First-principles data

HSE06 hybrid DFT gives PbGe4C [#156] (on the lattice of SnGe4C) (remark: without LO-TO splitting) a highest phonon wavenumber at q = 0 (without LO–TO splitting) of 630 cm⁻¹.

DFT-LDA gives β-copper mercury iodide (+1.5% uniaxial strain along [001]) (remark: without LO-TO splitting) a highest phonon wavenumber at q = 0 (without LO–TO splitting) of 163 cm⁻¹.

GGA-PBEsol gives silicon carbide (SiC) [#24] (+1% biaxial strain in the (001) plane) (remark: without LO-TO splitting) a highest phonon wavenumber at q = 0 (without LO–TO splitting) of 849 cm⁻¹. When unstrained SiC (3-layer polytype, F-43m) is measured, the highest zone-centre phonon is 795 cm⁻¹ (Raman).

r2SCAN meta-GGA gives Ba2Ag5SbSe5S [Cm] (remark: without LO-TO splitting) a highest phonon wavenumber at q = 0 (without LO–TO splitting) of 231 cm⁻¹.

r2SCAN meta-GGA predicts that Tl3TeBr [#12] (+1.5% biaxial strain in the (100) plane) (remark: without LO-TO splitting) has a highest phonon wavenumber at q = 0 (without LO–TO splitting) of 102 cm⁻¹.

r2SCAN meta-GGA gives Fe3MnB2 [Fmm2] (remark: without LO-TO splitting) a highest phonon wavenumber at q = 0 (without LO–TO splitting) of 576 cm⁻¹.

BEEF-vdW predicts that MgSc2CSn [#123] (remark: without LO-TO splitting) has a highest phonon wavenumber at q = 0 (without LO–TO splitting) of 577 cm⁻¹.

HSE06 hybrid DFT gives AuLiIn2O4 [#187] (at 4 GPa) (remark: without LO-TO splitting) a highest phonon wavenumber at q = 0 (without LO–TO splitting) of 929 cm⁻¹.

Stillinger-Weber (force field) predicts that CdHgSTe [#160] (-2.4% biaxial strain in the (10-10) plane) (remark: without LO-TO splitting) has a highest phonon wavenumber at q = 0 (without LO–TO splitting) of 357 cm⁻¹.

HSE06 hybrid DFT predicts that RbYIn2F6 [#146] (at 6 GPa) (remark: without LO-TO splitting) has a highest phonon wavenumber at q = 0 (without LO–TO splitting) of 476 cm⁻¹.

r2SCAN meta-GGA predicts that BaPt2As [#122] (-3% uniaxial strain along [110]) (remark: without LO-TO splitting) has a highest phonon wavenumber at q = 0 (without LO–TO splitting) of 316 cm⁻¹.

HSE06 hybrid DFT gives MgTiAuZn [#216] (on the lattice of MgZrAuZn) (remark: without LO-TO splitting) a highest phonon wavenumber at q = 0 (without LO–TO splitting) of 228 cm⁻¹.

r2SCAN meta-GGA predicts that niobium monocarbide (NbC) [#187] (remark: without LO-TO splitting) has a highest phonon wavenumber at q = 0 (without LO–TO splitting) of 500 cm⁻¹. In the lab, NbC (Fm-3m) shows a zone-centre TO phonon of 17 THz, or 567 cm⁻¹ (zone-centre optical mode, TO and LO not distinguished).

GGA-PBEsol predicts that La2LuScO6 [P21/c] (remark: without LO-TO splitting) has a highest phonon wavenumber at q = 0 (without LO–TO splitting) of 640 cm⁻¹.

MACE-MPA-0 (machine-learned potential) predicts that Ba3Ti2S6 [#139] (+1% biaxial strain in the (001) plane) (remark: without LO-TO splitting) has a highest phonon wavenumber at q = 0 (without LO–TO splitting) of 323 cm⁻¹.

MACE-MPA-0 (machine-learned potential) predicts that Sr2ZnIn3 [#8] (remark: without LO-TO splitting) has a highest phonon wavenumber at q = 0 (without LO–TO splitting) of 138 cm⁻¹.

GGA-PBEsol gives Ba2NF [#166] (remark: without LO-TO splitting) a highest phonon wavenumber at q = 0 (without LO–TO splitting) of 389 cm⁻¹.

vdW-DF2 gives CuC4N2H4Cl2 [#12] (remark: without LO-TO splitting) a highest phonon wavenumber at q = 0 (without LO–TO splitting) of 3159 cm⁻¹.

PET-OMAD-S+D3(BJ) (machine-learned potential) predicts that CaZn2PBr3 [Pm] (remark: without LO-TO splitting) has a highest phonon wavenumber at q = 0 (without LO–TO splitting) of 375 cm⁻¹.

PBEsol+D4 predicts that H3SBr [#160] (+3% uniaxial strain along [1-100]) (remark: without LO-TO splitting) has a highest phonon wavenumber at q = 0 (without LO–TO splitting) of 2048 cm⁻¹.

r2SCAN meta-GGA predicts that Sc2Ni2Si [#71] (remark: without LO-TO splitting) has a highest phonon wavenumber at q = 0 (without LO–TO splitting) of 384 cm⁻¹.

HSE06 hybrid DFT predicts that copper thiophosphate (Cu3PS4) [#215] (remark: without LO-TO splitting) has a highest phonon wavenumber at q = 0 (without LO–TO splitting) of 486 cm⁻¹. Measurements on Cu3PS4 (Pmn21) find a highest zone-centre phonon of 539 cm⁻¹ (298 K, A' mode, IR and Raman).

r2SCAN meta-GGA predicts that MgVO3 [#63] (-3% uniaxial strain along [001], other dimensions held) (remark: without LO-TO splitting) has a highest phonon wavenumber at q = 0 (without LO–TO splitting) of 1012 cm⁻¹.

SevenNet-l3i5 (machine-learned potential) predicts that Mg3Ir2RhIn3 [#189] (remark: without LO-TO splitting) has a highest phonon wavenumber at q = 0 (without LO–TO splitting) of 289 cm⁻¹.